First-principles data

1. Ca2V3O8 (space group C2/m, no. 12): r2SCAN+U formation energy -2.8 eV/atom
2. PtSn2 (space group Pa-3, no. 205), spin-unpolarized: r2SCAN+rVV10 formation energy -0.4 eV/atom
3. Y2Rh5AlB2 (space group P4/mbm, no. 127): r²SCAN formation energy -0.9 eV/atom
4. Y2AgNiO5 (space group Pna21): r2SCAN+U formation energy -2.4 eV/atom
5. lanthanum manganese oxide (space group P63cm, no. 185): r2SCAN+U formation energy -2.9 eV/atom; vs experimental value: LaMnO3 (Pnma): formation enthalpy = -1425 kJ/mol (298.15 K, experimental standard enthalpy)
6. CaCoCrVSe6 (space group P2/c, no. 13): r²SCAN formation energy -1.0 eV/atom
7. Mn2HgCd (space group P4/mmm, no. 123): r²SCAN formation energy 0.0 eV/atom
8. Ti8OsCu2Te (space group P-1, no. 2): HSE06+D3 formation energy -0.3 eV/atom
9. BaZnSnSe4 (space group I222, no. 23): r²SCAN formation energy -1.1 eV/atom
10. AuGeN (space group R3m, no. 160): r²SCAN formation energy 0.0 eV/atom
11. Nb2Te5 (space group P-3m1): r2SCAN+rVV10 formation energy -0.3 eV/atom
12. Sr3ZrSe5 (space group C2/m, no. 12): r²SCAN formation energy -2.0 eV/atom